First-principles data

With HSE06 hybrid DFT, we obtain for monoclinic Ga7As5Sb2 (Cm, no. 8) a calculated largest eigenvalue gap in the neighborhood of the Fermi level of 0.262 eV and a calculated energy separation between the highest filled and lowest empty states of 0.262 eV.
Calculations on In substituting for Si (site 2 of 5) in SnSi5C6 (Cm) (1 in 15) with r2SCAN meta-GGA yield a calculated largest eigenvalue gap in the neighborhood of the Fermi level of 2.444 eV and a calculated energy separation between the highest filled and lowest empty states of 0.000 eV.
With HSE06 hybrid DFT, we obtain for the Ga_Zn defect in monoclinic Zn2Sn2PSb3 (C2, no. 5) (site fraction 1/8) a calculated largest eigenvalue gap in the neighborhood of the Fermi level of 0.347 eV and a calculated energy separation between the highest filled and lowest empty states of 0.000 eV.
With DD-r2SCANH, we obtain for monoclinic LaAlGeO5 (C2/c, no. 15) a calculated largest eigenvalue gap in the neighborhood of the Fermi level of 6.877 eV and a calculated energy separation between the highest filled and lowest empty states of 6.877 eV.
With DD-r2SCANH, we obtain for the neutral V_Mg defect (site 1 of 2) in monoclinic Mg2Sn3ZnO6 (Pm, no. 6) (supercell size: 24 atoms) (remark: doubtful: the moment doesn't fit the electron count, so bands are partly filled on this k-mesh) a calculated largest eigenvalue gap in the neighborhood of the Fermi level of 0.791 eV, a calculated energy separation between the highest filled and lowest empty states of 0.000 eV, a total magnetization of the cell of 1.002 μ_B and a highest spin magnetic moment among all atomic sites of 0.206 μ_B.
With HSE06+D3(BJ), we obtain for Zr substituting for Nb in NbI5 (P21/c) (25% Zr) a calculated largest eigenvalue gap in the neighborhood of the Fermi level of 1.006 eV and a calculated energy separation between the highest filled and lowest empty states of 0.000 eV. As measured, undoped NbI5 (phase not stated) has a band gap of 1.0 eV.
Calculations on As substituting for Te in PbCd3Se3Te (Pmm2) (1 in 4) with DFT-LDA yield a calculated largest eigenvalue gap in the neighborhood of the Fermi level of 1.151 eV and a calculated energy separation between the highest filled and lowest empty states of 0.000 eV.
Calculations on the P_O defect (site 3 of 4) in hexagonal YGaO3 (P63cm, no. 185) (site fraction 1/18) with DFT-LDA (remark: doubtful) yield a calculated largest eigenvalue gap in the neighborhood of the Fermi level of 0.738 eV.
With HSE06 hybrid DFT, we obtain for Ca substituting for Na (site 2 of 2) in Na2CdSnS4 (I-4) (1 in 8) a calculated largest eigenvalue gap in the neighborhood of the Fermi level of 2.771 eV and a calculated energy separation between the highest filled and lowest empty states of 0.000 eV.
Calculations on the P_O defect (5-fold site) in orthorhombic perovskite LaScO3 (with 4.17% phosphorus) with HSE06 hybrid DFT yield a calculated largest eigenvalue gap in the neighborhood of the Fermi level of 2.533 eV, a calculated energy separation between the highest filled and lowest empty states of 1.555 eV, a total magnetization of the cell of 1 μ_B and a highest spin magnetic moment among all atomic sites of 0.458 μ_B. In the lab, undoped LaScO3 (Pnma) shows a band gap of 6.0 eV (onset of optical conductivity).
Calculations on Si9C (I-4) with DFT-LDA yield a calculated largest eigenvalue gap in the neighborhood of the Fermi level of 0.686 eV and a calculated energy separation between the highest filled and lowest empty states of 0.686 eV.
With DFT-LDA, we obtain for 2H-WSe2 (P63/mmc, no. 194) a calculated largest eigenvalue gap in the neighborhood of the Fermi level of 0.956 eV and a calculated energy separation between the highest filled and lowest empty states of 0.956 eV. In experiments on it, the band gap is 1.2 eV (indirect).
With OFR2, we obtain for trigonal Hf4S5Se3 (P3m1, no. 156) a calculated largest eigenvalue gap in the neighborhood of the Fermi level of 0.836 eV and a calculated energy separation between the highest filled and lowest empty states of 0.836 eV.
Calculations on the Hg_Al defect (4-fold site) in brownmillerite Ca2Al2O5 (site fraction 1/8) with GGA-PBEsol (remark: doubtful: the moment doesn't fit the electron count, so bands are partly filled on this k-mesh) yield a calculated largest eigenvalue gap in the neighborhood of the Fermi level of 3.010 eV and a calculated energy separation between the highest filled and lowest empty states of 0.000 eV.
Calculations on the As_P defect in tetragonal Zn2SnSiP4 (I-4, no. 82) (site fraction 1/16) with GGA-PBEsol yield a calculated largest eigenvalue gap in the neighborhood of the Fermi level of 1.055 eV and a calculated energy separation between the highest filled and lowest empty states of 1.055 eV.
Calculations on the Sn_Al defect in tetragonal AgCd2AlS4 (I-42m, no. 121) (site fraction 1/4) with r2SCAN+D3(BJ)-ATM yield a calculated largest eigenvalue gap in the neighborhood of the Fermi level of 1.171 eV and a calculated energy separation between the highest filled and lowest empty states of 0.000 eV.